ZrNb7 (P2/m) by optB88-vdW -> calculated band gap 0.00 eV
Sr2HfZrO6 (P4/mmm) by r²SCAN -> calculated band gap 4.02 eV
La2InAl2Sb (Imm2), -1% equibiaxial strain in (001) by GGA-PBE -> calculated band gap 0.00 eV
Pb3S2Se (I4/mmm) by GGA-PBEsol -> calculated band gap 0.16 eV
W2S3Se (P3m1) by GW (G0W0@PBEsol) -> calculated band gap 1.16 eV
Sr2TiGeO6 (I4/m), on the lattice of Sr2TiPbO6 by GGA-PBEsol -> calculated band gap 1.88 eV
TiSn3S7Se (P3m1), -4.5% [11-20] uniaxial strain by HSE -> calculated band gap 0.33 eV
Ba2YNbO6 (Fm-3m), -0.75% uniaxial strain along [111] by HSE06@PBE -> calculated band gap 4.79 eV; vs lab value: unstrained Ba2YNbO6 (Fm-3m): band gap = 3.8 eV (powder, diffuse reflectance)